Compound, Space group, System, Method, Result, experiment
HfS3, P21/m, -, HSE06+D3, smallest first-neighbour distance of sulfur 2.056 Å; largest S–ligand distance in the first coordination shell 2.695 Å, -
InAl5Sb6, Pm, +1% biaxial strain in the (001) plane, LDA, harmonic average of the effective mass of holes over crystal directions 0.158 m_0, -
monoclinic Cd3Hg3S2Te4, Pm, -, Stillinger-Weber (force field), average volume per atom 31 Å³ per atom, -
beta-WB, -, +1.2% (001) biaxial strain, HSE06, average volume per atom 10 Å³ per atom, unstrained WB (I41/amd): volume 10.27 Å³/atom (diffraction)
rhombohedral MgB2GeO6, R-3, -, DD-PBE0, onset energy of strong light absorption (abs. coeff. 10/μm) 9.000 eV; reflectance (589 nm) 6.185 %; optical constant n at 589 nm 1.662; optical constant k at λ = 589 nm 0.000; optical constant n at 193 nm 1.783; optical constant k at λ = 193 nm 0.000, -
PbCdSe2, P3m1, at 8 GPa, HSE06, calculated min. direct gap 1.401 eV; harmonic average of the effective mass of holes over crystal directions 0.669 m_0, -
rhombohedral CaZnSSe, R3m, -, PBEsol, frequency of the lowest Γ-point optical mode (negative values denote imaginary frequencies) 41.86 cm^-1, -
bixbyite Mn2O3, Ia-3, -, PBEsol+DMFT, maximum long-time d-shell magnetic moment in the paramagnetic phase 3.927 μ_B; maximum equal-time d-shell moment 4.005 μ_B, -
cubic Ag7Ge (silver germanide), Fm-3m, -0.5% (001) biaxial strain, SOGGA, electronic density of states near the Fermi level (within about 0.2 eV) 0.270 states/eV per atom; strain-induced change in total energy 0.215 meV per atom; average in-plane stress (σxx + σyy)/2 (tensile > 0) -0.442 GPa, -
monoclinic ordered Sn0.2Si0.8C, Cm, -, GFN1-xTB (tight binding), frequency of the lowest Γ-point optical mode (negative values denote imaginary frequencies) 135.4 cm^-1, -
Ti8LiPdZn2, I4/mmm, -, PBEsol, frequency of the lowest Γ-point optical mode (negative values denote imaginary frequencies) 67.67 cm^-1, -
KNbO3, P4mm, +5.4% shear strain between [110] and [001], HSE06, nearest-neighbor distance averaged over all atoms 2.040 Å; smallest first-neighbour distance of oxygen 1.825 Å; largest O–ligand distance in the first coordination shell 2.077 Å, -